formula & space group & case & functional & remark & result & experiment \\
\hline
Ru & No. 225 & - & AM05 & - & C44 273.5 GPa; isotropic Poisson ratio (VRH) 0.254; polycrystalline longitudinal sound velocity 7.013 km s⁻¹; isotropic aggregate VS 4.026 km s⁻¹; Debye temperature (elastic) 561.5 K & Ru (P63/mmc): longitudinal speed of sound 6530 m/s, Debye temperature 555 K (compiled low-temperature limit); Ru (hcp, P63/mmc): Poisson's ratio 0.25 (298 K, annealed), transverse speed of sound 3740 m/s \\
Cd2AsI & No. 156 & - & SevenNet-0 (machine-learned potential) & - & C44 2.61 GPa & - \\
K3Mo2O7Cl & No. 194 & - & PET-OMat-S (machine-learned potential) & - & C44 8.30 GPa; isotropic Poisson ratio (VRH) 0.316; polycrystalline longitudinal sound velocity 3.574 km s⁻¹; isotropic aggregate VS 1.854 km s⁻¹; Debye temperature (elastic) 229.9 K & - \\
spinel Y2CaS4 & - & - & PET-OMAD-S+D3(BJ) (machine-learned potential) & - & C44 30.64 GPa & - \\
Ta5MoC6 & No. 164 & - & PET-MAD-S 1.6 (machine-learned potential) & - & C44 209.6 GPa & - \\
LiBiO3 & No. 161 & - & MACE-MPA-0 (machine-learned potential) & - & C44 53.48 GPa; isotropic Poisson ratio (VRH) 0.241; polycrystalline longitudinal sound velocity 4.513 km s⁻¹; isotropic aggregate VS 2.637 km s⁻¹; Debye temperature (elastic) 379.1 K & - \\
HgCd3S3Se & No. 156 & - & PET-OMat-S (machine-learned potential) & - & C44 15.05 GPa; isotropic Poisson ratio (VRH) 0.348; polycrystalline longitudinal sound velocity 3.655 km s⁻¹; isotropic aggregate VS 1.764 km s⁻¹; Debye temperature (elastic) 196.2 K & - \\
ordered Ge0.7Si0.3 & No. 160 & - & SevenNet-l3i5 (machine-learned potential) & - & C44 31.30 GPa & - \\
L12 NiPt3 & No. 221 & - & PBEsol & - & C44 121.2 GPa; maximum site-projected spin moment 0.739 Bohr magnetons; isotropic Poisson ratio (VRH) 0.337; polycrystalline longitudinal sound velocity 4.593 km s⁻¹; isotropic aggregate VS 2.280 km s⁻¹; Debye temperature (elastic) 316.1 K & - \\
fcc Ir & - & - & PBEsol & - & C44 285.0 GPa; isotropic Poisson ratio (VRH) 0.238; polycrystalline longitudinal sound velocity 5.601 km s⁻¹; isotropic aggregate VS 3.283 km s⁻¹; Debye temperature (elastic) 448.9 K & C44 256 GPa (single crystal, 300 K), Poisson's ratio 0.26 (fcc, 293 K), longitudinal speed of sound 5.444 km/s (298 K, quasi-isotropic), transverse speed of sound 3050 m/s (fcc), Debye temperature 425 K (A1) \\
ordered In0.5Ga0.5Sb & No. 156 & - & r2SCAN+rVV10 & doubtful & C44 21.42 GPa; isotropic Poisson ratio (VRH) 0.286; empirically predicted hardness HV 3.709 GPa; polycrystalline longitudinal sound velocity 3.816 km s⁻¹; isotropic aggregate VS 2.088 km s⁻¹; Debye temperature (elastic) 219.4 K & - \\
Hg6S5Se & No. 156 & - & Stillinger-Weber (force field) & - & C44 20.90 GPa; isotropic Poisson ratio (VRH) 0.342; polycrystalline longitudinal sound velocity 3.513 km s⁻¹; isotropic aggregate VS 1.724 km s⁻¹; Debye temperature (elastic) 195.6 K & - \\
ordered Ge0.9Si0.1 & No. 160 & - & SevenNet-0 (machine-learned potential) & - & C44 15.72 GPa; isotropic Poisson ratio (VRH) 0.354; empirically predicted hardness HV 2.401 GPa; polycrystalline longitudinal sound velocity 3.808 km s⁻¹; isotropic aggregate VS 1.808 km s⁻¹; Debye temperature (elastic) 212.1 K & - \\
In3PAs2 & No. 119 & - & GFN1-xTB (tight binding) & - & C44 21.37 GPa; isotropic Poisson ratio (VRH) 0.366; empirically predicted hardness HV 2.547 GPa; polycrystalline longitudinal sound velocity 3.887 km s⁻¹; isotropic aggregate VS 1.787 km s⁻¹; Debye temperature (elastic) 198.6 K & - \\
fcc Au & - & - & optB86b-vdW & - & C44 32.58 GPa; isotropic Poisson ratio (VRH) 0.434; polycrystalline longitudinal sound velocity 3.175 km s⁻¹; isotropic aggregate VS 1.080 km s⁻¹; Debye temperature (elastic) 141.0 K & C44 42.3 GPa, Poisson's ratio 0.42, longitudinal speed of sound 3.24 km/s (approximate), transverse speed of sound 1.2 km/s (approximate), Debye temperature 162 K (0 K, from elastic constants) \\
bcc Cr & - & - & PBEsol & - & C44 102.6 GPa & C44 100 GPa (bcc) \\
Zr3In2Ga3 & No. 187 & - & PET-OMat-S (machine-learned potential) & - & C44 37.84 GPa & - \\
ordered RuSi0.25Ge0.75 & No. 146 & - & SevenNet-l3i5 (machine-learned potential) & - & C44 38.82 GPa; isotropic Poisson ratio (VRH) 0.348; polycrystalline longitudinal sound velocity 4.712 km s⁻¹; isotropic aggregate VS 2.275 km s⁻¹; Debye temperature (elastic) 312.8 K & - \\
ordered Cd0.5Hg0.5S & No. 115 & using the CdHgSe2 cell parameters & Stillinger-Weber (force field) & - & C44 33.82 GPa; isotropic Poisson ratio (VRH) 0.237; polycrystalline longitudinal sound velocity 3.880 km s⁻¹; isotropic aggregate VS 2.279 km s⁻¹; Debye temperature (elastic) 247.9 K & - \\
Zr3Mn3Sn2 & P-6m2 & - & MACE-MPA-0 (machine-learned potential) & - & C44 25.26 GPa; isotropic Poisson ratio (VRH) 0.379; polycrystalline longitudinal sound velocity 3.506 km s⁻¹; isotropic aggregate VS 1.547 km s⁻¹; Debye temperature (elastic) 193.0 K & - \\
In2Ga2N3F3 & R3 & - & PET-MAD-S 1.6 (machine-learned potential) & - & C44 23.95 GPa; isotropic Poisson ratio (VRH) 0.288; polycrystalline longitudinal sound velocity 5.233 km s⁻¹; isotropic aggregate VS 2.854 km s⁻¹; Debye temperature (elastic) 396.9 K & - \\
Fe3TeO6 & No. 146 & - & PET-OMat-S (machine-learned potential) & - & C44 45.38 GPa; isotropic Poisson ratio (VRH) 0.317; polycrystalline longitudinal sound velocity 5.803 km s⁻¹; isotropic aggregate VS 3.007 km s⁻¹; Debye temperature (elastic) 440.4 K & - \\
ordered Hg0.5Zn0.5Te & No. 186 & - & PBE & doubtful & C44 14.11 GPa; isotropic Poisson ratio (VRH) 0.327; polycrystalline longitudinal sound velocity 2.957 km s⁻¹; isotropic aggregate VS 1.500 km s⁻¹; Debye temperature (elastic) 155.8 K & - \\
Ga7P6As & No. 160 & - & PET-MAD-S 1.6 (machine-learned potential) & - & C44 42.57 GPa; isotropic Poisson ratio (VRH) 0.238; empirically predicted hardness HV 7.271 GPa; polycrystalline longitudinal sound velocity 5.693 km s⁻¹; isotropic aggregate VS 3.339 km s⁻¹; Debye temperature (elastic) 402.3 K & - \\